Calculated properties

Within GW (G0W0 from PBE), 1T-hafnium disulfide (biaxial ε∥ = -0.5%, (0001) plane) is found to have a theoretical electronic band gap of 1.73 eV. In experiments on unstrained HfS2 (1T layered, P-3m1), the band gap is 2.0 eV.